Computed values

Experiment gives SnTe (Fm-3m) a shear modulus of 19.7 GPa (ultrasonic pulse echo) and a Young's modulus of 51.2 GPa (ultrasonic pulse echo). Calculations on SnTe (space group Pnma) with r2SCAN meta-GGA yield a modulus of rigidity of 13 GPa and an elastic modulus (E) of 31 GPa.

With HSE06 hybrid DFT, we obtain for Ca4Ga6O13 (space group I-43m) a formation energy of -2.4 eV per atom.

With r2SCANh, we obtain for GeSi11C12 (space group P31m) a calculated electronic band gap of 3.2 eV.

Experimentally, CuMnVO4 (Cmcm) has a volume of 11.67 Å³/atom (293 K, diffraction). With r2SCAN+U, we obtain for CuMnVO4 (copper manganese vanadium oxide) (space group Cmcm) an atomic volume of 12 Å³ per atom.

Experiment gives Bi2O3 (α (bismite), P21/c) a density of 9.371 g/cm³ (298 K, X-ray density). Experiment gives Bi2O3 (α, monoclinic, P21/c) a band gap of 2.8 eV. Experiment gives Bi2O3 (β, tetragonal, P-421c) a band gap of 2.58 eV. With HSE06 hybrid DFT, we obtain for HP-Bi2O3 (space group P31c) a calculated minimum vertical gap between the valence and conduction bands of 2.73 eV, a calculated band gap with SOC of 2.62 eV, a crystallographic density D_x of 9.48 g cm⁻³ and a ΔE vs. competing phases of 51 meV per atom.

With HSE06, as a correction to r2SCAN, we obtain for a (11-1) slab of BiScO4 (bismuth scandium oxide) (space group P2/c) (remark: a learned potential puts a cut that couldn't be used 0.09 J/m² lower) a HSE06 depth of the valence band maximum below the vacuum level of 8.48 eV and a HSE06 electron affinity of 5.83 eV.

Calculations on MgPo (space group F-43m) with r2SCAN+rVV10 yield a formation energy of -0.7 eV per atom.

Calculations on Hf7Al3B20 (hafnium aluminum boride) (space group P6/mmm) with r2SCAN meta-GGA yield a surface energy γ of the lowest-energy face in its most stable termination of 1.27 J m-2.

Calculations on the (10-12) surface of Nd2HfN3 (space group P-3m1) with r2SCAN meta-GGA (remark: on (10−12), with the saddle 0.37 eV below the gas) yield a DFT-r2SCAN reaction barrier for NH3 dissociation starting from the free molecule and clean surface of 0.00 eV.

Calculations on the (11-2) surface of GdCuCd7Zn7Te8Se8 (space group Cm) with r2SCAN+rVV10 yield a surface formation energy of 0.5 J m-2.

As measured, TaN (hexagonal) has a formation enthalpy of -252.5 kJ/mol. Calculations on theta-TaN with r2SCAN meta-GGA yield a formation energy of -1.3 eV per atom.

With r2SCAN meta-GGA, we obtain for the (010) surface of Li4TaN3 (space group Ibca) (remark: on (010), nearest to Li and N) a DFT-r2SCAN reaction barrier for H2 dissociation starting from the free molecule and clean surface of 0.1 eV, a r²SCAN barrier height ΔE‡ for dissociating adsorbed H2 of 0.23 eV and an E_TS for H2 dissociation in r2SCAN of 0.10 eV.

With DD-RSH-CAM with spin-orbit coupling, we obtain for CuBeGePN4 (space group I-4) a calculated electronic band gap of 3.7 eV.

With r2SCAN meta-GGA, we obtain for LiMgScTeO6 (space group P1) a K_0 of 122 GPa.

With r2SCAN meta-GGA, we obtain for InTi8Sn7F48 (indium titanium tin fluoride) (space group P4/mmm) a magnetic moment of 0.0 μ_B/atom.

With r2SCAN+rVV10, we obtain for AgAu2TaSe4 (silver gold tantalum selenide) (space group P-42m) a crystallographic density D_x of 7.46 g cm⁻³, a ΔE vs. competing phases of 90 meV per atom and a cohesive energy of 4.08 eV per atom.

Calculations on SbTe2 (space group P3m1) with r2SCAN+D4 yield a modulus of rigidity of 17 GPa and an elastic modulus (E) of 42 GPa.

With r2SCAN meta-GGA, we obtain for HfTaBC (space group Cmcm) a K_0 of 267 GPa.

Calculations on interstitial H in BaNi5Ge3 (space group Cmcm) with r2SCAN meta-GGA (remark: in a cell of 36 atoms) yield a binding energy of a single interstitial H atom of 0.22 eV and a volume change on inserting one H atom of 2.6 Å^3.

Calculations on TlLu3V4O16 (thallium lutetium vanadium oxide) (space group P-4m2) with r2SCAN meta-GGA yield an atomic volume of 13 Å³ per atom.

Calculations on Ga2N (gallium nitride) (space group R3m) with r2SCAN meta-GGA yield a crystallographic density D_x of 6.23 g cm⁻³, a ΔE vs. competing phases of 81 meV per atom, a cohesive energy of 3.84 eV per atom and a density of states at the Fermi energy of 0.11 per eV per atom.

Calculations on SrCaSi (strontium calcium silicide) (space group Pnma) with the study of doping limits (r2SCAN+rVV10, against HSE06's band edges) yield a p-type doping limit above the VBM of -0.29 eV and an E_CBM − E_pin for n-type doping of -0.77 eV.

With GGA-PBEsol, we obtain for NiBi intermetallic (space group Cmcm) a crystallographic density D_x of 12.17 g cm⁻³, a ΔE vs. competing phases of 76 meV per atom and a density of states at the Fermi energy of 0.62 per eV per atom.

Calculations on Ca2Hf2ZrC3O2 (space group I4/mmm) with r2SCAN meta-GGA yield a modulus of rigidity of 133 GPa and an elastic modulus (E) of 319 GPa.

With r2SCAN meta-GGA, we obtain for CsCa3O (cesium calcium oxide) (space group P4mm) a formation energy of -1.2 eV per atom.

With r2SCAN meta-GGA, we obtain for Tm6Ni16Si7 (thulium nickel silicide) (space group Fm-3m) a formation energy of -0.7 eV per atom.

With HSEsol, we obtain for Li2BeGeS4 (space group Pmn21) a formation energy of -1.0 eV per atom.

Calculations on a (114) slab of HfNi3 intermetallic (space group I4/mmm) (treated as non-magnetic) with r2SCAN meta-GGA yield a surface formation energy of 2.5 J m-2.

With r2SCAN+U, we obtain for La2TiO5 (space group Pnma) a magnetic moment of 0.0 μ_B/atom.

With r2SCAN meta-GGA, we obtain for Co5Ge (space group C2/m) an atomic volume of 11 Å³ per atom.

Calculations on the neutral In vacancy in NaInSe2 (sodium indium selenide) (space group R-3m) with r2SCAN+rVV10 yield a change in total cell magnetization due to one vacancy of 1 Bohr magnetons.

With r2SCAN meta-GGA, we obtain for Ta4Ni2Pt3 intermetallic (space group Imm2) a modulus of rigidity of 92 GPa and an elastic modulus (E) of 246 GPa.